Benchmark for Ba2P7Cl (P21/m)

Volume. Calculations give 25.9 Å³/atom with HSE06 hybrid DFT, 26.22 Å³/atom with GGA-PBE, 25.9 Å³/atom with r2SCAN meta-GGA and 25.23 Å³/atom with r2SCAN+rVV10. Experiment gives 25.27 Å³/atom (diffraction).